- cubic CdTe: optB86b-vdW (remark: without LO-TO splitting) highest-frequency Γ mode without LO–TO splitting 137 cm⁻¹ [measured: highest zone-centre phonon 141 cm⁻¹ (Raman scattering)]